[DD-r2SCANH] ZnTiF6 (P-31c): computed widest gap in the density of states around E_F = 9.445 eV, computed energy gap between occupied and unoccupied states = 9.445 eV
[HSE06 hybrid DFT] xenotime-type ScAsO4, silicon incorporated on the arsenic sublattice, Si doping level: 16.7%: computed widest gap in the density of states around E_F = 4.777 eV, computed energy gap between occupied and unoccupied states = 0.973 eV, M_tot per cell = 1 μ_B, maximum site-projected spin moment = 0.215 μ_B
[HSE06 hybrid DFT] orthorhombic ordered In0.5Ga0.5As (Pmm2), neutral gallium monovacancy (site 1 of 2), 24-atom supercell: computed widest gap in the density of states around E_F = 0.224 eV, computed energy gap between occupied and unoccupied states = 0.000 eV [measured: undoped In0.5Ga0.5As (alloy, F-43m): band gap 0.75 eV]
[mBEEF] zircon-type ZrSiO4, tungsten incorporated on the silicon sublattice, site fraction 1/6: computed widest gap in the density of states around E_F = 3.246 eV, computed energy gap between occupied and unoccupied states = 1.126 eV [measured: undoped ZrSiO4 (body-centred tetragonal, I41/amd): band gap 6.5 eV (approximate experimental value)]
[r2SCAN+D3(BJ)-ATM] chalcopyrite MgSiP2 (I-42d), germanium incorporated on the phosphorus sublattice, site fraction 1/20: computed widest gap in the density of states around E_F = 0.704 eV, computed energy gap between occupied and unoccupied states = 0.704 eV [measured: undoped MgSiP2 (chalcopyrite, I-42d): band gap 2.34 eV (UV-vis-NIR transmittance)]
[HSE06 hybrid DFT] InAl2As3 (P1), Ga substituting for In (site 2 of 2), 1 in 4: computed widest gap in the density of states around E_F = 1.829 eV, computed energy gap between occupied and unoccupied states = 1.829 eV
[sX-LDA] ordered Hf0.5Zr0.5S2, sheet: computed widest gap in the density of states around E_F = 1.684 eV, computed energy gap between occupied and unoccupied states = 1.684 eV
[r2SCAN meta-GGA] monoclinic ordered ZnSe0.2Te0.8 (Cm): computed widest gap in the density of states around E_F = 1.639 eV, computed energy gap between occupied and unoccupied states = 1.639 eV